Simulation summary

| compound | space group | case | functional | result | experimental value |
|---|---|---|---|---|---|
| InAlN2O8 | C2 | - | SCAN | mean electron mass 0.62 electron masses | - |
| WAgO3 | Pm-3m, No. 221 | - | r2SCAN+D3(BJ) | energy of formation -1.62 eV per atom | - |
| CuAu-ordered InGaSb2 | P-4m2 | - | DFT (PBE) | energy relative to the P3m1 structure -15.86 meV/atom | - |
| rhombohedral LaAlO3 | R-3c | - | PET-OMat-S (machine-learned potential) | volume 11.1 Å³ per atom | volume 11.05 Å³/atom (diffraction) |
| ZnMg4O5 | R-3m, No. 166 | - | DFT (PBE) | elastic Debye temperature 748.7 K | - |
| Li5NaAs2 | P3m1, No. 156 | - | DFT-LDA | elastic Debye temperature 427.6 K | - |
| Cd3CTe | Pmmm | at 1 GPa | DFT (PBE) | lattice constant a 3.804 Å; lattice constant c 7.030 Å; density 6.808 g/cm³; mean distance to the nearest neighbour 2.438 Å; change in volume -1.953 % | - |
| SiC | P63/mmc | +2% uniaxial strain along [11-20], other dimensions held | DFT (PBEsol) | calculated band gap 0.00 eV | unstrained SiC (phase not stated): band gap 2.86 eV (single crystal, 300 K, optical absorption) |